| crystal | symmetry | system | method | remark | result | measured |
|---|---|---|---|---|---|---|
| Ni$_4$BiSn$_2$Sb | I4/mmm | - | SOGGA11 | - | density of states within about 0.2 eV of the Fermi energy 0.729 states/eV per atom | - |
| V3Ru2 | P4/mmm | +2% biaxial strain in the (110) plane | r2SCAN | - | density of states within about 0.2 eV of the Fermi energy 1.107 states/eV per atom; mean in-plane stress σ$_∥$ (positive = tensile) 7.117 GPa | - |
| ScNi$_6$Zn | P$\bar{6}$m2 | - | rev-vdW-DF2 | - | density of states within about 0.2 eV of the Fermi energy 1.012 states/eV per atom; spin polarization ratio near the Fermi energy -49.66 %; highest spin moment of any atom 0.256 μB | - |
| CoCuAl | I4mm | - | LAK | - | density of states within about 0.2 eV of the Fermi energy 0.439 states/eV per atom; mean magnitude of the group velocity on the Fermi surface 4.350 10⁵ m/s | - |
| D019 WCo$_3$ | - | -0.8% (10$\bar{1}$0) biaxial strain | r2SCAN | - | density of states within about 0.2 eV of the Fermi energy 0.605 states/eV per atom; spin polarization ratio near the Fermi energy 20.00 %; highest spin moment of any atom 0.740 μB | - |
| Ga$_2$As$_2$Se$_3$Te$_3$ | P2/m | keeping the Ga$_2$Sb$_2$Se$_3$Te$_3$ lattice | rVV10 | - | density of states within about 0.2 eV of the Fermi energy 0.442 states/eV per atom; G$_{Hill}$ 10.28 GPa; Young's modulus E in the Hill approximation 26.25 GPa; Poisson's ratio (Voigt–Reuss–Hill average) 0.277; aggregate compressional wave velocity V$_P$ 2.511 km s⁻¹; S-wave velocity of the polycrystalline material 1.396 km s⁻¹ | - |
| Cu$_3$Ir$_4$ | I4/mmm | - | OFR2 | - | density of states within about 0.2 eV of the Fermi energy 0.833 states/eV per atom | - |
| Sn$_4$CGe$_3$ | P3m1 | - | PBEsol | doubtful | density of states within about 0.2 eV of the Fermi energy 0.266 states/eV per atom | - |
| Ge$_2$Si$_5$C | P3m1 | external pressure of 3 GPa | HSE06 | - | density of states within about 0.2 eV of the Fermi energy 0.042 states/eV per atom | - |
| V$_4$ZnAlC$_2$ | P$\bar{6}$m2 | under uniaxial strain of +2% in the [1$\bar{1}$00] direction | LDA | - | density of states within about 0.2 eV of the Fermi energy 0.575 states/eV per atom | - |
| Sc$_5$Co$_4$Cu | P4/mmm | - | AM05 | - | density of states within about 0.2 eV of the Fermi energy 0.513 states/eV per atom | - |
| RuO2 | P42/mnm | - | TPSS | - | density of states within about 0.2 eV of the Fermi energy 0.543 states/eV per atom | - |
| FeRh$_2$Al$_3$ | P4/mmm | shear strain of +1.8% between the [100] and [001] directions | PBEsol | - | density of states within about 0.2 eV of the Fermi energy 0.560 states/eV per atom; strain energy 1.635 meV/atom; tangential stress 2.332 GPa | - |
| Fe$_3$Si$_2$ | R$\bar{3}$m | -2.25% (0001) biaxial strain | AM05+SOC | - | density of states within about 0.2 eV of the Fermi energy 0.719 states/eV per atom; highest spin moment of any atom 1.560 μB; largest single-atom μ$_{orb}$ (magnitude) 0.046 μB | - |
| MnFeCo$_3$Ni$_3$ | P4mm | - | PBEsol | - | density of states within about 0.2 eV of the Fermi energy 1.223 states/eV per atom; spin polarization ratio near the Fermi energy -2.05 %; highest spin moment of any atom 2.644 μB | - |
| Mn$_2$Hf$_2$CSi$_2$ | I4/mmm | - | PBEsol | - | density of states within about 0.2 eV of the Fermi energy 0.620 states/eV per atom; spin polarization ratio near the Fermi energy -19.28 %; G$_{Hill}$ 119.4 GPa; Young's modulus E in the Hill approximation 298.7 GPa; C11 395.0 GPa; C12 143.5 GPa | - |
| TiReSTe$_3$ | P3m1 | - | r²SCAN+rVV10 | - | density of states within about 0.2 eV of the Fermi energy 0.560 states/eV per atom | - |
| Al$_3$Te$_4$ | C2/m | keeping the Sc$_3$Te$_4$ lattice | r2SCAN | - | density of states within about 0.2 eV of the Fermi energy 0.201 states/eV per atom | - |
| Mg2TaO3 | P-3m1 | - | sX-LDA | - | density of states within about 0.2 eV of the Fermi energy 0.116 states/eV per atom | - |
| TaWMo$_4$CuIr | Pmm2 | +3% (010) biaxial strain | r²SCAN+SOC | doubtful: the average over energy may be far from the value at the Fermi level itself, and can even change the other way | density of states within about 0.2 eV of the Fermi energy 1.020 states/eV per atom | - |
| FeAl | Pm-3m | +1.6% biaxial strain in the (111) plane | PBEsol | - | density of states within about 0.2 eV of the Fermi energy 1.130 states/eV per atom; mean magnitude of the group velocity on the Fermi surface 3.047 10⁵ m/s; spin polarization ratio near the Fermi energy -75.31 %; highest spin moment of any atom 0.750 μB; strain energy 7.843 meV/atom; mean in-plane stress σ$_∥$ (positive = tensile) 6.592 GPa | unstrained FeAl (Pm-3m): ordered moment = 0 μB (for Fe) |
| TiWPt$_2$Si$_4$ | P2/m | - | LAK | - | density of states within about 0.2 eV of the Fermi energy 0.373 states/eV per atom | - |
| MgRuIn | Amm2 | - | HISS | - | density of states within about 0.2 eV of the Fermi energy 0.283 states/eV per atom | - |
| Ir$_4$Rh$_5$Ni | P4/mmm | under uniaxial strain of -1.5% in the [001] direction | mBEEF | - | density of states within about 0.2 eV of the Fermi energy 1.131 states/eV per atom | - |
| Mn$_2$Pt$_3$Ni$_3$ | Cm | - | HSE06 | not the ground state | density of states within about 0.2 eV of the Fermi energy 0.348 states/eV per atom; spin polarization ratio near the Fermi energy -14.98 %; highest spin moment of any atom 4.056 μB | - |
| Co$_2$Ag$_3$Al$_2$ | C2/m | -2.4% (001) biaxial strain | v2-sregTM | - | density of states within about 0.2 eV of the Fermi energy 0.589 states/eV per atom | - |
| ScMn2In4 | I4/mmm | - | r2SCAN | - | density of states within about 0.2 eV of the Fermi energy 0.611 states/eV per atom; spin polarization ratio near the Fermi energy -19.58 %; G$_{Hill}$ 28.67 GPa; Young's modulus E in the Hill approximation 73.99 GPa; C11 96.87 GPa; C12 62.71 GPa | - |
| PdAu$_4$Ag$_3$ | I4/mmm | -1.2% (001) biaxial strain | v2-sregTM | - | density of states within about 0.2 eV of the Fermi energy 0.310 states/eV per atom | - |
| Ir$_5$Ni$_4$ | I4/mmm | keeping the Co$_5$Ni$_4$ lattice | OFR2 | - | density of states within about 0.2 eV of the Fermi energy 1.369 states/eV per atom | - |
| PuSi | Pm$\bar{3}$m | - | GAM | - | density of states within about 0.2 eV of the Fermi energy 2.874 states/eV per atom; mean magnitude of the group velocity on the Fermi surface 1.388 10⁵ m/s; spin polarization ratio near the Fermi energy 86.79 %; highest spin moment of any atom 5.262 μB; ΔE relative to Pnma 321.2 meV/atom | - |
| Hf$_5$Zn$_4$Al | P4/mmm | - | r2SCAN | - | density of states within about 0.2 eV of the Fermi energy 0.390 states/eV per atom; G$_{Hill}$ 41.19 GPa; Young's modulus E in the Hill approximation 111.2 GPa; C11 148.2 GPa; C12 108.2 GPa; C13 117.0 GPa | - |
| FeIr$_2$Co | Pmmn | +2% (001) biaxial strain | r2SCAN | - | density of states within about 0.2 eV of the Fermi energy 1.104 states/eV per atom; spin polarization ratio near the Fermi energy 15.06 %; highest spin moment of any atom 2.954 μB | - |